| compound | symmetry | method | result | expt. |
|---|---|---|---|---|
| Sr2ZnSn2OS6 | P-421m | PBE | calculated energy gap 1.89 eV | band gap = 3.52 eV (tetragonal) |
| cubic ZnS | - | LDA | v_L 5.59 km s⁻¹; transverse sound velocity v_t 2.93 km s⁻¹; Debye temperature 364 K | longitudinal speed of sound = 5.31 km/s (sphalerite, mean value for mineral), transverse speed of sound = 2.78 km/s (from the shear modulus and density), Debye temperature = 350 K (zinc blende, from elastic constants) |